Q: What does r2SCAN+rVV10 give for PbLiKSe2 (C2/m)?
A: The calculated least direct gap is 1.82 eV and the calculated band gap with spin-orbit coupling is 1.54 eV.

Q: What does DFT-HSE06 give for K2NaTlAs2 (Ibam)?
A: The calculated least direct gap is 0.96 eV, the calculated band gap with spin-orbit coupling is 0.89 eV and the calculated least direct gap with spin-orbit coupling is 0.89 eV.

Q: What does DFT-HSE06 give for TlPbGaF6 (P312)?
A: The calculated least direct gap is 5.90 eV, the calculated band gap with spin-orbit coupling is 5.12 eV and the calculated least direct gap with spin-orbit coupling is 5.55 eV.

Q: What does DFT-HSE06 give for Bi4La2O9 (P-3c1)?
A: The calculated least direct gap is 3.36 eV, the calculated band gap with spin-orbit coupling is 2.70 eV and the calculated least direct gap with spin-orbit coupling is 2.85 eV.

Q: What does DFT-HSE06 give for Ba6Sb3P (P21/c)?
A: The calculated least direct gap is 1.37 eV, the calculated band gap with spin-orbit coupling is 1.29 eV and the calculated least direct gap with spin-orbit coupling is 1.30 eV.

Q: What does DFT-HSE06 give for PuTl3Br2Cl6 (C2/m)?
A: The calculated least direct gap is 0.19 eV.

Q: What does DFT-HSE06 give for tantalum(IV) oxide (Pbca)?
A: The calculated least direct gap is 0.48 eV, the calculated band gap with spin-orbit coupling is 0.42 eV and the calculated least direct gap with spin-orbit coupling is 0.42 eV.
In experiments on TaO2 (P42/mnm), the band gap is 0.3 eV (film, spectroscopic ellipsometry).

Task: estimate the DFT-HSE06 result for Cu5O4(PO4)2 (P-1).
Answer: calculated least direct gap 1.74 eV

Task: estimate the DFT-r2SCAN result for YInO3 (R-3c).
Answer: calculated least direct gap 3.53 eV

Q: What does DFT-HSE06 give for ULaSe4 (C2/m)?
A: The calculated least direct gap is 1.79 eV.

Task: estimate the DFT-HSE06 result for RbAgPu2Br8 (P2/m).
Answer: calculated least direct gap 3.07 eV

Task: estimate the DFT-HSE06 result for AgRb2BrCl6 (I4/mmm).
Answer: calculated least direct gap 0.77 eV and calculated band gap with spin-orbit coupling 0.63 eV

Task: estimate the r2SCAN+rVV10 result for GaCa2SbSe5 (Cmc21).
Answer: calculated least direct gap 1.46 eV and calculated band gap with spin-orbit coupling 1.04 eV

Q: What does DFT-HSE06 give for OsCuKBr6 (P312)?
A: The calculated least direct gap is 0.72 eV.

Q: What does DFT-HSE06 give for OsO2F3 (Pc)?
A: The calculated least direct gap is 2.35 eV, the calculated band gap with spin-orbit coupling is 2.35 eV and the calculated least direct gap with spin-orbit coupling is 2.35 eV.

Q: What does DFT-HSE06 give for Ti4Fe3CaO12 (Im-3)?
A: The calculated least direct gap is 2.04 eV.

Task: estimate the DFT-HSE06 result for Sc2O2Te (I4/mmm).
Answer: calculated least direct gap 2.49 eV, calculated band gap with spin-orbit coupling 0.55 eV and calculated least direct gap with spin-orbit coupling 2.46 eV

Q: What does DFT-HSE06 give for NiBaSe2 (P4/nmm)?
A: The calculated least direct gap is 0.36 eV.

Task: estimate the DFT-HSE06 result for SnCuAc2O6 (C2/m).
Answer: calculated least direct gap 3.75 eV and calculated band gap with spin-orbit coupling 3.59 eV

Q: What does DFT-HSE06 give for bismuth tribromide (C2/m)?
A: The calculated least direct gap is 3.45 eV, the calculated band gap with spin-orbit coupling is 2.51 eV and the calculated least direct gap with spin-orbit coupling is 2.51 eV.

Q: What does DFT-HSE06 give for C5H9N5S (P21/c)?
A: The calculated least direct gap is 4.46 eV and the calculated band gap with spin-orbit coupling is 4.46 eV.

Q: What does GW (G₀W₀@r2SCAN) give for vanadium(II) oxide (Pmmn)?
A: The calculated least direct gap is 2.69 eV, the calculated band gap with spin-orbit coupling is 2.34 eV, the quasiparticle weight at valence top is 0.69 and the quasiparticle weight at conduction bottom is 0.78.

Q: What does DFT-HSE06 give for MgCdSn2As4 (I-4)?
A: The calculated least direct gap is 0.84 eV, the calculated band gap with spin-orbit coupling is 0.75 eV and the calculated least direct gap with spin-orbit coupling is 0.75 eV.

Task: estimate the DFT-r2SCAN result for EuLi2GeSe3S (Cm).
Answer: calculated least direct gap 0.26 eV